First-principles data

compound  symmetry  case  functional  remark  result  experiment
PbSi4C5  I-4  -  HSE06  doubtful: it includes the strain energy of another functional's geometry  formation enthalpy 0.11 eV per atom  -
germanium monoselenide (GeSe)  Pmmn  -  rVV10  -  V/N 24.2 Å³/atom  GeSe (Pnma): volume = 22.57 Å³/atom (diffraction)
Ta2TiFe3Co3Si3  Imm2  -  PBEsol+DMFT  -  largest paramagnetic-state d-shell local moment at long times 0.651 μB; largest equal-time local magnetic moment of any d shell 1.746 μB; quasiparticle mass renormalisation 2.108  -
Zr6CN5  P4/mmm  -  PBEsol  -  electronic DOS in a window of about ±0.4 eV centered on the Fermi energy 0.296 states/eV per atom; isotropic shear modulus μ (Hill approximation) 160.7 GPa; VRH-averaged elastic modulus E 400.7 GPa; C11 468.6 GPa; C12 213.8 GPa; C13 111.6 GPa  -
sodium digermanate (Na2Ge2O5)  C2/m  -  PBEsol  -  isotropic shear modulus μ (Hill approximation) 25.49 GPa; VRH-averaged elastic modulus E 67.63 GPa; Poisson's ratio (Voigt–Reuss–Hill average) 0.327; longitudinal sound velocity vl (polycrystalline) 5.110 km/s; aggregate shear-wave velocity VS 2.594 km/s  -
KAuSe2O8  P-1  -  r2SCAN  doubtful: the cell's symmetry or starting geometry may have kept it from a lower structure  ε(0) 5.1  -
Hg2Zn2Se3Te  Cm  -  r2SCAN  -  a-axis lattice constant 14.17 Å; unit cell dimension b 4.264 Å; cell parameter along the c axis 7.371 Å; crystallographic density Dx 6.791 g/cm³; average nearest-neighbor distance ⟨dNN⟩ 2.526 Å; ∠(a, c) of the conventional cell 100.1 °  -
Mg2ScWO6  R3  -  SCAN+rVV10  doubtful: it includes the strain energy of another functional's geometry  formation enthalpy -2.95 eV per atom  -
Mn3HgS3Te  Pmm2  in the unit cell of Mg3HgS3Te  r2SCAN  -  average nearest-neighbor distance ⟨dNN⟩ 2.515 Å; mean distance between the manganese site and the 4 closest atoms 2.515 Å  -
B3 beryllium selenide  -  -  PET-OMat-S (machine-learned potential)  -  V/N 17.4 Å³/atom  -
CdHg5S2Se4  P1  +1% biaxial strain in the (001) plane  r2SCAN  without LO-TO splitting  highest-frequency Γ mode without LO–TO splitting 258 cm-1  -
Cs2NaCdF6  Fm-3m  (001) plane strained biaxially by +1.2%  rSCAN  -  electronic DOS in a window of about ±0.2 eV centered on the Fermi energy 0.873 states/eV per atom  -